Calculated properties

Within GGA-PBE, a (11-20)-oriented GaBAs2 surface in P3m1 (9.3-Å-thick slab) is found to have an ionisation energy of 4.9 eV.
Within GGA-PBEsol, a (001)-oriented C54 titanium disilicide surface in Fddd (10.6-Å-thick slab) is found to have a ⟨dNN⟩ of 2.513 angstrom, a film thickness (nucleus to nucleus) of 8.526 angstrom and a closest atom–atom distance of 2.490 angstrom.
Within GGA-PBEsol, a (11-20)-oriented CaTlScN2 surface in R3m (5.1-Å-thick slab) is found to have an electron affinity χ of 2.6 eV.
Within GGA-PBEsol, a (010)-oriented ordered Na0.5Li0.5S surface in C2/m (9.2-Å-thick slab) is found to have an ionisation energy of 4.9 eV.
PbAs2O6 in P-31m was studied in HSE06@PBE, where its calculated VBM–CBM gap equals 3.3 eV.
Within DFT-LDA, Al in I4/mmm is found to have a mean atomic volume of 16 Å3/atom. Experiment gives Al (Fm-3m) a volume of 16.41 Å³/atom (diffraction).
The (0001) surface of MgCuO3 in R-3 (13.7 Å film) was studied in r²SCAN, where its maximum site-projected spin moment equals 0.831 Bohr magnetons.
Within WC, the point defect Hg(Li) in B1 lithium hydride (substituted fraction x = 1/27) is found to have a net spin magnetization integrated over the cell of 0.911 Bohr magnetons and a maximum site-projected spin moment of 0.213 Bohr magnetons.
Within PET-OMat-S (machine-learned potential), SnPbSi4C2Ge4 in Cm is found to have a formation energy of 0.4 eV atom⁻¹.
Ta2Pt2SSe7 in Pm was studied in PBE+D3(BJ), where its mean atomic volume equals 21 Å3/atom.
In4GaAs2Sb3 in Cm was studied in r2SCAN+rVV10 (remark: doubtful: it includes the strain energy of another functional's geometry), where its formation energy equals -0.2 eV atom⁻¹.
Within r²SCAN, the point defect Mo(Zr) in MgCu2-type ZrV2 (substituted fraction x = 1/8) (remark: doubtful) is found to have a N(E) within ~0.4 eV of EF of 1.603 states/eV per atom.
W3Ge2Si4 in C2/m was studied in r²SCAN, where its mean atomic volume equals 14 Å3/atom.
The (111) surface of In in Im-3m (4.3 Å film) was studied in GGA-PBE (remark: doubtful: it includes the strain energy of another functional's geometry), where its surface formation energy equals 0.4 J/m². As measured, In (I4/mmm) has a mean surface energy of 0.63 J/m² (generally measured just below melting point).
4Hb-TaSe2 in P63/mmc was studied in PBE+D3(BJ), where its formation energy equals -0.8 eV atom⁻¹.
Within GGA-PBEsol, the neutral point defect V(Se) (next to 3 Cd and 1 Zn) in Cd3Zn3Se2Te4 in P3m1 (36-atom cell, μi = μi(pure element)) is found to have an E_form of 2.8 eV.